Simulation summary

Task: estimate the DFT (r2SCAN) result for germania (Pccn) ((001) biaxial strain, ε = +4.5%).
Answer: volume 16.6 Å³ per atom
In the lab, unstrained GeO2 (P42/mnm) shows a volume of 9.23 Å³/atom (diffraction).

Task: estimate the MEAM (force field) result for NiCu (Pmmn) ((001) biaxial strain, ε = +1.5%).
Answer: volume 11.6 Å³ per atom